Simulation summary

[PBEsol] tetragonal PbTiO3 (P4mm, tetragonal), -2% biaxial strain in the (001) plane (remark: doubtful): lattice constant c = 4.554 Å, d_min(O–first shell) = 1.751 Å; vs observed: unstrained PbTiO3 (tetragonal perovskite, P4mm): a = 3.902, c = 4.156 Å (single crystal, 298 K, neutron diffraction)
[PBEsol] ZnSiN2 (R-3m, rhombohedral), -1% biaxial strain in the (11-20) plane: lattice constant c = 14.73 Å, ρ_calc = 6.004 g/cm3, average nearest-neighbor distance = 1.964 Å, d_min(N–first shell) = 1.895 Å, distance from nitrogen to the furthest atom in its first coordination sphere = 1.916 Å, strain perpendicular to the (11-20) plane = 0.461 %
[PBEsol] Ga2AlAs3 (I-4m2, tetragonal), +0.75% uniaxial strain along [100]: lattice constant c = 16.96 Å, ρ_calc = 4.688 g/cm3, average nearest-neighbor distance = 2.463 Å, d_min(Al–first shell) = 2.459 Å, distance from aluminum to the furthest atom in its first coordination sphere = 2.464 Å, mean transverse normal strain = -0.187 %
[r2SCAN] PbBrCl (P4/nmm, tetragonal) (remark: doubtful): lattice constant c = 7.445 Å
[PBEsol] KO (P6_3/mmc, hexagonal) (remark: doubtful): lattice constant c = 8.852 Å
[rev-vdW-DF2] BN (P-6m2, hexagonal), -3% biaxial strain in the (0001) plane (remark: doubtful): lattice constant c = 6.511 Å; vs observed: unstrained BN (α, hexagonal, P-6m2): a = 2.504, c = 6.661 Å
[rev-vdW-DF2] 2H graphite (C), -4.5% uniaxial strain along [11-20]: lattice constant c = 6.575 Å, ρ_calc = 2.387 g/cm3, average nearest-neighbor distance = 1.387 Å, d_min(C–first shell) = 1.387 Å, distance from carbon to the furthest atom in its first coordination sphere = 1.424 Å, mean transverse normal strain = 0.257 %; vs observed: unstrained C (graphite, P63/mmc): a = 2.46, c = 6.73 Å, density 2.22 g/cm³ (true density)
[PBEsol] AlB3N4 (P-4m2), -0.75% biaxial strain in the (100) plane: lattice constant c = 7.718 Å, ρ_calc = 3.514 g/cm3, average nearest-neighbor distance = 1.615 Å, d_min(Al–first shell) = 1.811 Å, distance from aluminum to the furthest atom in its first coordination sphere = 1.816 Å, strain perpendicular to the (100) plane = 0.224 %
[PBEsol] SnGeO4 (I-4m2), -1.5% biaxial strain in the (100) plane: lattice constant c = 9.559 Å, ρ_calc = 5.927 g/cm3, average nearest-neighbor distance = 1.911 Å, d_min(Ge–first shell) = 1.848 Å, distance from germanium to the furthest atom in its first coordination sphere = 1.983 Å, strain perpendicular to the (100) plane = 1.057 %
[PBEsol] hcp Mg, +4.5% biaxial strain in the (10-10) plane: lattice constant c = 5.370 Å, ρ_calc = 1.704 g/cm3, average nearest-neighbor distance = 3.130 Å, d_min(Mg–first shell) = 3.130 Å, distance from magnesium to the furthest atom in its first coordination sphere = 3.325 Å, strain perpendicular to the (10-10) plane = -3.736 %; vs observed: unstrained Mg (HCP, P63/mmc): density 1.74 g/cm³ (298 K); unstrained Mg (hexagonal, P63/mmc): a = 3.203, c = 5.199 Å
[PBEsol] InAlP2 (P-4m2, tetragonal), +0.8% biaxial strain in the (100) plane: lattice constant c = 5.711 Å, ρ_calc = 3.679 g/cm3, average nearest-neighbor distance = 2.427 Å, d_min(P–first shell) = 2.388 Å, distance from phosphorus to the furthest atom in its first coordination sphere = 2.540 Å, strain perpendicular to the (100) plane = -0.537 %
[PBEsol] hcp Cd (P6_3/mmc, hexagonal), -0.75% biaxial strain in the (10-10) plane: lattice constant c = 5.444 Å, ρ_calc = 9.038 g/cm3, average nearest-neighbor distance = 2.943 Å, d_min(Cd–first shell) = 2.943 Å, distance from cadmium to the furthest atom in its first coordination sphere = 3.223 Å, strain perpendicular to the (10-10) plane = 0.399 %; vs observed: unstrained Cd (distorted hexagonal, P63/mmc): density 8.65 g/cm³; unstrained Cd (hexagonal close-packed, P63/mmc): a = 2.979, c = 5.617 Å
[PBEsol] AlB2-type ZrB2, +1% biaxial strain in the (10-10) plane: lattice constant c = 3.541 Å, ρ_calc = 6.096 g/cm3, average nearest-neighbor distance = 2.055 Å, d_min(B–first shell) = 1.815 Å, distance from boron to the furthest atom in its first coordination sphere = 1.835 Å, strain perpendicular to the (10-10) plane = -0.315 %; vs observed: unstrained ZrB2 (P6/mmm): a = 3.169, c = 3.53 Å, density 6.1 g/cm³ (pore-free)
[PBEsol] hcp Re (P63/mmc), -3% biaxial strain in the (10-10) plane: lattice constant c = 4.309 Å, ρ_calc = 21.99 g/cm3, average nearest-neighbor distance = 2.668 Å, d_min(Re–first shell) = 2.668 Å, distance from rhenium to the furthest atom in its first coordination sphere = 2.786 Å, strain perpendicular to the (10-10) plane = 2.681 %; vs observed: unstrained Re (P63/mmc): density 21.02 g/cm³ (at STP); unstrained Re (hcp, P63/mmc): a = 2.76, c = 4.46 Å (298 K)
[PBEsol] Pt2Si (I4/mmm, tetragonal), +1.5% uniaxial strain along [100]: lattice constant c = 5.920 Å, ρ_calc = 15.09 g/cm3, average nearest-neighbor distance = 2.452 Å, d_min(Pt–first shell) = 2.452 Å, distance from platinum to the furthest atom in its first coordination sphere = 2.975 Å, mean transverse normal strain = -0.593 %; vs observed: unstrained Pt2Si (I4/mmm): a = 3.933, c = 5.91 Å, density 16.268 g/cm³ (X-ray)
[rev-vdW-DF2] BAs (P-6m2) (remark: doubtful): lattice constant c = 7.449 Å
[PBEsol] tetragonal ZrH2, -3.6% uniaxial strain along [100]: lattice constant c = 4.473 Å, ρ_calc = 5.803 g/cm3, average nearest-neighbor distance = 2.046 Å, d_min(H–first shell) = 2.046 Å, distance from hydrogen to the furthest atom in its first coordination sphere = 2.291 Å, mean transverse normal strain = 1.674 %; vs observed: unstrained ZrH2 (I4/mmm): density 5.6 g/cm³ (298 K); unstrained ZrH2 (tetragonal, I4/mmm): a = 3.52, c = 4.45 Å
[PBEsol] tetragonal BaMoO4, at 6 GPa (remark: doubtful): lattice constant c = 12.12 Å; vs observed: BaMoO4 (scheelite, I41/a) at ambient pressure: a = 5.56, c = 12.76 Å
[PBEsol] gamma-MoC, +0.75% uniaxial strain along [11-20]: lattice constant c = 2.803 Å, ρ_calc = 8.788 g/cm3, average nearest-neighbor distance = 2.180 Å, d_min(C–first shell) = 2.180 Å, distance from carbon to the furthest atom in its first coordination sphere = 2.185 Å, mean transverse normal strain = -0.166 %; vs observed: unstrained MoC (WC type, P-6m2): density 8.774 g/cm³ (298 K, theoretical, from lattice constants); unstrained MoC (γ, hexagonal, P-6m2): c = 2.809 Å
[PBEsol] AlBP2 (P-4m2, tetragonal), -1% uniaxial strain along [100]: lattice constant c = 5.229 Å, ρ_calc = 2.658 g/cm3, average nearest-neighbor distance = 2.102 Å, d_min(B–first shell) = 2.030 Å, distance from boron to the furthest atom in its first coordination sphere = 2.042 Å, mean transverse normal strain = 0.170 %
[r2SCAN] hcp La (P6_3/mmc, hexagonal), -1.5% biaxial strain in the (10-10) plane: lattice constant c = 5.918 Å, ρ_calc = 6.203 g/cm3, average nearest-neighbor distance = 3.685 Å, d_min(La–first shell) = 3.685 Å, distance from lanthanum to the furthest atom in its first coordination sphere = 3.835 Å, strain perpendicular to the (10-10) plane = 1.085 %; vs observed: unstrained La (α-La type, P63/mmc): density 6.15 g/cm³ (298 K)
[PBEsol] B3N2As (I-4m2), -1% uniaxial strain along [100]: lattice constant c = 12.17 Å, ρ_calc = 4.648 g/cm3, average nearest-neighbor distance = 1.691 Å, d_min(As–first shell) = 1.951 Å, distance from arsenic to the furthest atom in its first coordination sphere = 1.957 Å, mean transverse normal strain = 0.148 %
[PBEsol] Al2PSb (P-4m2, tetragonal), +2% uniaxial strain along [100]: lattice constant c = 5.756 Å, ρ_calc = 3.478 g/cm3, average nearest-neighbor distance = 2.475 Å, d_min(Sb–first shell) = 2.613 Å, distance from antimony to the furthest atom in its first coordination sphere = 2.624 Å, mean transverse normal strain = -0.528 %
[PBEsol] 2H-SiC (P6_3mc, hexagonal), -1% biaxial strain in the (10-10) plane: lattice constant c = 4.997 Å, ρ_calc = 3.274 g/cm3, average nearest-neighbor distance = 1.872 Å, d_min(Si–first shell) = 1.872 Å, distance from silicon to the furthest atom in its first coordination sphere = 1.882 Å, strain perpendicular to the (10-10) plane = 0.339 %; vs observed: unstrained SiC (2H wurtzite, P63mc): density 3.2 g/cm³ (single crystal, X-ray density, X-ray diffraction); unstrained SiC (α, wurtzite, P63mc): a = 3.081, c = 5.039 Å